compound, symmetry, observed, functional, result
Nb2CS MAX phase, -, -, r²SCAN, unscreened plasma energy ħω_pl 4.9 eV; RMS Fermi speed 0.53 ×10⁶ m/s; N_↑(EF) + N_↓(EF) 0.46 per eV per atom; EPC constant λ 0.93; electron–phonon transport coupling constant λtr 1.02; phonon energy ħω where cumulative λtr(ω) reaches λtr/2 16 meV
Er5Si3, P63/mcm, -, r²SCAN, unscreened plasma energy ħω_pl 1.9 eV; RMS Fermi speed 0.27 ×10⁶ m/s; electron–phonon coupling-weighted log-average phonon energy ħω_log 11 meV; ħω̄_2 17 meV; Eliashberg function moment 2∫ω α²F(ω) dω 90 meV²; phonon energy at which the cumulative electron-phonon coupling λ(ω) reaches half its total 11 meV
Pd3B, Pnma, -, r²SCAN, plasma frequency along the a axis 3.7 eV; b-axis plasma energy 4.8 eV; c-axis plasma frequency 5.0 eV
BaRuP, P4/nmm, -, r²SCAN, unscreened plasma energy ħω_pl 2.4 eV; RMS Fermi speed 0.31 ×10⁶ m/s; electron–phonon coupling-weighted log-average phonon energy ħω_log 15 meV; ħω̄_2 22 meV; Eliashberg function moment 2∫ω α²F(ω) dω 120 meV²; phonon energy at which the cumulative electron-phonon coupling λ(ω) reaches half its total 14 meV
Cu6AlGe, Pmm2, -, r²SCAN, plasma frequency along the a axis 8.3 eV; b-axis plasma energy 7.0 eV; c-axis plasma frequency 6.6 eV
Sr3Ta4O12, Im-3, -, r²SCAN, unscreened plasma energy ħω_pl 3.8 eV; RMS Fermi speed 0.63 ×10⁶ m/s; N_↑(EF) + N_↓(EF) 0.18 per eV per atom; EPC constant λ 0.20; electron–phonon transport coupling constant λtr 0.23; phonon energy ħω where cumulative λtr(ω) reaches λtr/2 43 meV
YRu2Si2, I4/mmm, -, r²SCAN, unscreened plasma energy ħω_pl 4.7 eV; RMS Fermi speed 0.58 ×10⁶ m/s; N_↑(EF) + N_↓(EF) 0.41 per eV per atom; EPC constant λ 0.29; electron–phonon transport coupling constant λtr 0.30; phonon energy ħω where cumulative λtr(ω) reaches λtr/2 17 meV
Sc3IrZn3Ge2, P-62m, -, r²SCAN, plasma frequency along the a axis 3.1 eV; c-axis plasma frequency 3.2 eV
C15b MgCu4Sn, -, -, PBEsol with spin–orbit coupling, unscreened plasma energy ħω_pl 4.3 eV; RMS Fermi speed 0.81 ×10⁶ m/s; N_↑(EF) + N_↓(EF) 0.15 per eV per atom; EPC constant λ 0.14; electron–phonon transport coupling constant λtr 0.15; phonon energy ħω where cumulative λtr(ω) reaches λtr/2 12 meV
CaMg2Au, Cmcm, -, PBEsol with spin–orbit coupling, unscreened plasma energy ħω_pl 4.1 eV; RMS Fermi speed 0.57 ×10⁶ m/s; electron–phonon coupling-weighted log-average phonon energy ħω_log 14 meV; ħω̄_2 18 meV; Eliashberg function moment 2∫ω α²F(ω) dω 80 meV²; phonon energy at which the cumulative electron-phonon coupling λ(ω) reaches half its total 17 meV
L21 Co2VAl, -, -, PBEsol, majority-spin plasma energy 2.7 eV; majority-spin DOS at EF 0.44 per eV per atom; λep for majority-spin carriers 0.37; transport e-ph coupling strength of majority-spin electrons 0.40; ωp for minority-spin electrons 0.50 eV; N(EF) for minority spin 0.016 per eV per atom
Sc3ZnO, Cmcm, -, r²SCAN, unscreened plasma energy ħω_pl 2.4 eV; RMS Fermi speed 0.30 ×10⁶ m/s; N_↑(EF) + N_↓(EF) 0.41 per eV per atom; EPC constant λ 0.22; electron–phonon transport coupling constant λtr 0.27; phonon energy ħω where cumulative λtr(ω) reaches λtr/2 19 meV
Ag3Sb, Pmm2, -, PBEsol with spin–orbit coupling, unscreened plasma energy ħω_pl 6.3 eV; RMS Fermi speed 1.01 ×10⁶ m/s; N_↑(EF) + N_↓(EF) 0.28 per eV per atom; EPC constant λ 0.62; electron–phonon transport coupling constant λtr 0.64; phonon energy ħω where cumulative λtr(ω) reaches λtr/2 6.4 meV
Ti3TaN4, Pm-3m, -, r²SCAN, unscreened plasma energy ħω_pl 8.6 eV; RMS Fermi speed 0.81 ×10⁶ m/s; electron–phonon coupling-weighted log-average phonon energy ħω_log 24 meV; ħω̄_2 33 meV; Eliashberg function moment 2∫ω α²F(ω) dω 1300 meV²; phonon energy at which the cumulative electron-phonon coupling λ(ω) reaches half its total 22 meV
Nb4GaSnC2, P-6m2, -, PBEsol with spin–orbit coupling, unscreened plasma energy ħω_pl 4.7 eV; RMS Fermi speed 0.52 ×10⁶ m/s; N_↑(EF) + N_↓(EF) 0.46 per eV per atom; EPC constant λ 0.48; electron–phonon transport coupling constant λtr 0.50; phonon energy ħω where cumulative λtr(ω) reaches λtr/2 22 meV
CaNi2Si2, I4/mmm, -, r²SCAN, unscreened plasma energy ħω_pl 5.5 eV; RMS Fermi speed 0.57 ×10⁶ m/s; electron–phonon coupling-weighted log-average phonon energy ħω_log 21 meV; ħω̄_2 26 meV; Eliashberg function moment 2∫ω α²F(ω) dω 230 meV²; phonon energy at which the cumulative electron-phonon coupling λ(ω) reaches half its total 19 meV
SmRhGe, Pnma, -, r²SCAN, unscreened plasma energy ħω_pl 3.0 eV; RMS Fermi speed 0.37 ×10⁶ m/s; N_↑(EF) + N_↓(EF) 0.48 per eV per atom; EPC constant λ 0.55; electron–phonon transport coupling constant λtr 0.58; phonon energy ħω where cumulative λtr(ω) reaches λtr/2 12 meV
SrNiSi3, I4mm, -, r²SCAN, plasma frequency along the a axis 5.3 eV; c-axis plasma frequency 3.7 eV
Sc3SiS2, Immm, -, r²SCAN, plasma frequency along the a axis 4.0 eV; b-axis plasma energy 4.5 eV; c-axis plasma frequency 4.0 eV
Zr9O2N4, P-3c1, -, r²SCAN, unscreened plasma energy ħω_pl 2.7 eV; RMS Fermi speed 0.34 ×10⁶ m/s; N_↑(EF) + N_↓(EF) 0.35 per eV per atom; EPC constant λ 0.42; electron–phonon transport coupling constant λtr 0.44; phonon energy ħω where cumulative λtr(ω) reaches λtr/2 23 meV
Pd2AgZn, P4/mmm, -, r²SCAN, unscreened plasma energy ħω_pl 6.6 eV; RMS Fermi speed 1.04 ×10⁶ m/s; N_↑(EF) + N_↓(EF) 0.23 per eV per atom; EPC constant λ 0.11; electron–phonon transport coupling constant λtr 0.11; phonon energy ħω where cumulative λtr(ω) reaches λtr/2 14 meV
cubic perovskite BaNbO3, Pm-3m, -, r²SCAN, unscreened plasma energy ħω_pl 4.7 eV; RMS Fermi speed 0.68 ×10⁶ m/s; electron–phonon coupling-weighted log-average phonon energy ħω_log 38 meV; ħω̄_2 48 meV; Eliashberg function moment 2∫ω α²F(ω) dω 470 meV²; phonon energy at which the cumulative electron-phonon coupling λ(ω) reaches half its total 46 meV
ErPtSn, P-62m, -, r²SCAN, plasma frequency along the a axis 2.4 eV; c-axis plasma frequency 4.1 eV
ThRh2, P63/mmc, -, PBEsol with spin–orbit coupling, plasma frequency along the a axis 2.0 eV; c-axis plasma frequency 1.7 eV
HfTi2N3, Immm, -, r²SCAN, plasma frequency along the a axis 6.9 eV; b-axis plasma energy 7.8 eV; c-axis plasma frequency 6.2 eV
BaPdSn3, I4mm, -, PBEsol with spin–orbit coupling, unscreened plasma energy ħω_pl 4.4 eV; RMS Fermi speed 0.75 ×10⁶ m/s; N_↑(EF) + N_↓(EF) 0.35 per eV per atom; EPC constant λ 0.33; electron–phonon transport coupling constant λtr 0.33; phonon energy ħω where cumulative λtr(ω) reaches λtr/2 10 meV
BaMg2Si2, I4/mmm, -, r²SCAN, unscreened plasma energy ħω_pl 2.0 eV; RMS Fermi speed 0.49 ×10⁶ m/s; electron–phonon coupling-weighted log-average phonon energy ħω_log 19 meV; ħω̄_2 23 meV; Eliashberg function moment 2∫ω α²F(ω) dω 110 meV²; phonon energy at which the cumulative electron-phonon coupling λ(ω) reaches half its total 18 meV
LaAgSb2, P4/nmm, "plasma energy = 5.01 eV (single crystal, in the basal plane, 295 K, reflectivity), electron–phonon coupling constant = 0.34 (single crystal, by McMillan's formula, McMillan formula with onset Tc = 0.29 K)", r²SCAN, unscreened plasma energy ħω_pl 4.5 eV; RMS Fermi speed 1.04 ×10⁶ m/s; N_↑(EF) + N_↓(EF) 0.19 per eV per atom; EPC constant λ 0.38; electron–phonon transport coupling constant λtr 0.77; phonon energy ħω where cumulative λtr(ω) reaches λtr/2 8.6 meV
BiCu3Se4, I-42m, -, PBEsol with spin–orbit coupling, plasma frequency along the a axis 2.6 eV; c-axis plasma frequency 2.4 eV
MnNiP, P-62m, -, PBEsol, spin-resolved plasma frequency ωp (each spin) 1.1 eV; density of states at the Fermi level per spin 0.088 per eV per atom; λep in each spin channel 0.10; transport electron-phonon coupling constant for each spin channel 0.11
Cu7Ge, Fm-3m, -, r²SCAN, unscreened plasma energy ħω_pl 6.3 eV; RMS Fermi speed 0.88 ×10⁶ m/s; electron–phonon coupling-weighted log-average phonon energy ħω_log 16 meV; ħω̄_2 18 meV; Eliashberg function moment 2∫ω α²F(ω) dω 67 meV²; phonon energy at which the cumulative electron-phonon coupling λ(ω) reaches half its total 16 meV
Hf4AlSnC2, P-6m2, -, r²SCAN, unscreened plasma energy ħω_pl 4.3 eV; RMS Fermi speed 0.65 ×10⁶ m/s; N_↑(EF) + N_↓(EF) 0.27 per eV per atom; EPC constant λ 0.28; electron–phonon transport coupling constant λtr 0.29; phonon energy ħω where cumulative λtr(ω) reaches λtr/2 18 meV